Simulation summary

## Cl7SrTa (P2_1/m, monoclinic)
r²SCAN results
E_f: -1.83 eV/atom

## FeNiPt6 (P4/mmm, tetragonal)
r²SCAN-L results
density of states within about 0.2 eV of the Fermi energy: 1.005 states/eV per atom
highest spin moment of any atom: 3.228 Bohr magnetons

## AgCsS3U (Cmcm, orthorhombic)
r²SCAN results
highest spin moment of any atom: 2.064 Bohr magnetons

## Ni7GeAs2 (I4/mmm)
LDA results
remark: doubtful: it includes the strain energy of another functional's geometry
E_f: -0.25 eV/atom

## CoPd2 (Immm, orthorhombic), ferromagnetic alignment
PBEsol results
calculated energy gap: 0.00 eV

## Hg2MgSe3 (Cc, monoclinic)
HSE06 results
effective mass of electrons: 0.09 mₑ

## AlGaIn4N6 (P3, trigonal), [11-20], [1-100] shear strain component = +1.5%
PBEsol results
calculated minimum direct band gap: 0.383 eV

## CSi4Sn (Imm2, orthorhombic), biaxially strained by -2.4% in the (001) plane
PBEsol results
atomic volume: 17.8 Å3/atom

## AuRu3Y2 (R-3m, rhombohedral)
HSE06 results
calculated energy gap: 0.00 eV

## Au2Nb3 (I4/mmm, tetragonal)
OFR2 results
density of states within about 0.2 eV of the Fermi energy: 0.679 states/eV per atom

## PbSn2Te4Zn (Pmm2, orthorhombic)
LDA results
atomic volume: 29.0 Å3/atom

## N5Sn4 (C2/m, monoclinic)
HSE06 results
density of states within about 0.2 eV of the Fermi energy: 0.158 states/eV per atom

## C16H30Si2 (P-1, triclinic)
r²SCAN+D3(BJ) results
length of lattice vector b: 8.803 Å
theoretical density: 1.071 g/cm3
avg. NN distance rNN: 1.151 Å
d_min(Si–first shell): 1.869 Å
largest Si–ligand distance in the first coordination shell: 1.889 Å
measured: a = 6.363, b = 8.963, c = 9.157 Å (single crystal, 178 K, single-crystal X-ray diffraction, on the paper's own axes)

## C4H12I4N2 (P-1, triclinic), external pressure of 1.5 GPa
r²SCAN results
atomic volume: 13.6 Å3/atom
measured: C4H12I4N2 (P-1) at ambient pressure: volume 14.74 Å³/atom (295 K, diffraction)

## C14H8Te2 (P2_1/c, monoclinic)
rVV10 results
GH: 4.70 GPa
modulus of elasticity (Hill average): 12.32 GPa
Poisson's ratio (Voigt–Reuss–Hill average): 0.311

## La2Ru2PbSi (P4mm)
OFR2 results
remark: doubtful: it includes the strain energy of another functional's geometry
E_f: -0.53 eV/atom

## CdPbSe4Sn2 (I4/mmm, tetragonal)
SevenNet-0 (machine-learned potential) results
atomic volume: 27.2 Å3/atom

## Co7Mn (P4/mmm, tetragonal)
PBEsol+DMFT results
calculated energy gap: 0.00 eV

## CdMgS2 (P-4m2, tetragonal)
HSE06 results
B0: 60 GPa

## Ba3CaSn2O8 (P-3m1)
PBEsol results
remark: doubtful: two programs disagree under PBEsol; without LO-TO splitting
highest optical phonon frequency at Γ: 744 1/cm

## Cu3Pt2Ni (P3m1)
SevenNet-l3i5 (machine-learned potential) results
GH: 65.61 GPa
modulus of elasticity (Hill average): 178.6 GPa
stiffness matrix element C11: 348.8 GPa
stiffness matrix element C12: 210.9 GPa
stiffness matrix element C13: 138.9 GPa
stiffness matrix element C33: 287.4 GPa

## As3OZr4 (Cmmm, orthorhombic)
PBEsol results
atomic volume: 17.9 Å3/atom

## B2Ga2P3Sb (R3m, rhombohedral), cell parameters taken from Al2B2P3Sb
HSE06 results
calculated minimum direct band gap: 1.322 eV

## CaFe4Sb12 skutterudite
PET-OMat-S (machine-learned potential) results
E_f: -0.15 eV/atom